Al2GaScSb4 (Cm) / GGA-PBE / volume: 31.8 Å³ per atom
BiLiMg (P4/nmm) / GGA-PBEsol / volume: 22.7 Å³ per atom
Sn2Hf2S7Se (Cm), +1% equibiaxial strain in (001) / SevenNet-0 (machine-learned potential) / volume: 24.5 Å³ per atom
Pd3Pt5Si8 (Pm), at 3 gigapascals / PET-OMAD-S (machine-learned potential) / volume: 14.5 Å³ per atom
Mn6VMg6 (C222) / GGA-PBE / volume: 16.9 Å³ per atom
orthorhombic nickel monosilicide (Pnma) / SevenNet-l3i5 (machine-learned potential) / volume: 12.2 Å³ per atom [lab value: volume 12.15 Å³/atom (diffraction)]
Hf6CN5 (P-3m1), [1-100] axis strained uniaxially by +1% / PET-OMat-S (machine-learned potential) / volume: 11.9 Å³ per atom
NiAgIn3 (P3m1), +1% biaxial strain in the (10-10) plane / GGA-PBE / volume: 21.0 Å³ per atom